First-principles data

We ran r2SCAN meta-GGA on ZnGa2SiO6 [P4/nmm] and found that its cell volume per atom is 12.9 Å³ per atom. When NaHg2O2 [P-1, No. 2] is calculated with r2SCAN meta-GGA, the cell volume per atom is 18.4 Å³ per atom. When Pd2SnRuTe6 [R-3m, No. 166] is calculated with r2SCAN+rVV10, the cell volume per atom is 25.3 Å³ per atom. When NiTiMoO6 [P21/c, No. 14] is calculated with r2SCAN+U, the cell volume per atom is 10.6 Å³ per atom. We ran r2SCAN meta-GGA on BaTaCu2As3 [C2, No. 5] and found that its cell volume per atom is 24.1 Å³ per atom. When Ba2Ti5O9 [Pmm2, No. 25] is calculated with r2SCAN+U, the cell volume per atom is 12.4 Å³ per atom. We ran r2SCAN meta-GGA on GeBO3 [C2] and found that its cell volume per atom is 15.5 Å³ per atom. We ran r2SCAN+rVV10 on Cu3AlP2 [R3m, No. 160] and found that its cell volume per atom is 15.4 Å³ per atom. When CsW4O12 [Im-3m, No. 229] is calculated with r2SCAN meta-GGA, the cell volume per atom is 13.6 Å³ per atom. When TiTaMn6 [Fm-3m, No. 225] is calculated with r2SCAN meta-GGA, the cell volume per atom is 14.5 Å³ per atom. We ran r2SCAN+rVV10 on AgCuPO4 [P21/c, No. 14] and found that its cell volume per atom is 11.5 Å³ per atom. When AgCuPO4 (P21/c) is measured, the volume is 11.65 Å³/atom (293 K, diffraction). We ran r2SCAN meta-GGA on Li2YMn2Zr2N6H [Cm, No. 8] and found that its cell volume per atom is 11.4 Å³ per atom. We ran r2SCAN meta-GGA on olivine magnesium orthosilicate and found that its cell volume per atom is 10.3 Å³ per atom. Experimentally, it has a volume of 10.36 Å³/atom (295 K, diffraction). When ZnSn2Sb2 [I41/amd, No. 141] is calculated with r2SCAN+rVV10, the cell volume per atom is 31.9 Å³ per atom. When BiTeS4 [C2, No. 5] (spin-unpolarized) is calculated with r2SCAN+rVV10, the cell volume per atom is 26.1 Å³ per atom. We ran r2SCAN meta-GGA on SrCaMoO5 [P21/c] and found that its cell volume per atom is 13.0 Å³ per atom. When TiWC2 [P63/mmc, No. 194] is calculated with r2SCAN meta-GGA, the cell volume per atom is 10.2 Å³ per atom. When Hf6Ge [I4/mmm, No. 139] is calculated with r2SCAN meta-GGA, the cell volume per atom is 22.3 Å³ per atom. We ran r2SCAN meta-GGA on Sr5GeP2 [I-4] (no spin) and found that its cell volume per atom is 33.7 Å³ per atom. When TaSn [Pmmm] is calculated with r2SCAN meta-GGA, the cell volume per atom is 20.4 Å³ per atom. When TiNbMn4 [P63mc, No. 186] is calculated with DFT (PBEsol), the cell volume per atom is 12.4 Å³ per atom. When SiTeO5 [Pna21, No. 33] is calculated with r2SCAN+rVV10, the cell volume per atom is 13.1 Å³ per atom. We ran r2SCAN meta-GGA on AuSn5Ge [P3m1, No. 156] and found that its cell volume per atom is 29.9 Å³ per atom. When Hf3WN6 [P2221] is calculated with r2SCAN meta-GGA, the cell volume per atom is 12.3 Å³ per atom. When ZnGa2GeN4 [Pmn21, No. 31] is calculated with r2SCAN meta-GGA, the cell volume per atom is 11.4 Å³ per atom. When Ta4SnAs5 [R-3m, No. 166] is calculated with r2SCAN+rVV10, the cell volume per atom is 18.7 Å³ per atom. When Cr3WO6 [R3, No. 146] is calculated with r2SCAN+U, the cell volume per atom is 10.3 Å³ per atom. When Cu4ZnMn2O8Te [C2/m, No. 12] is calculated with r2SCAN+U, the cell volume per atom is 12.8 Å³ per atom. When SmMo2Fe10 [Immm] is calculated with r2SCAN meta-GGA, the cell volume per atom is 13.8 Å³ per atom. We ran optB86b-vdW on Ba5Pb2Te4 [R-3m, No. 166] and found that its cell volume per atom is 41.0 Å³ per atom. We ran r2SCAN+rVV10 on La2AlSe5 [P4/mmm, No. 123] and found that its cell volume per atom is 25.0 Å³ per atom. When FeCuC [C2/m, No. 12] is calculated with r2SCAN meta-GGA, the cell volume per atom is 10.9 Å³ per atom.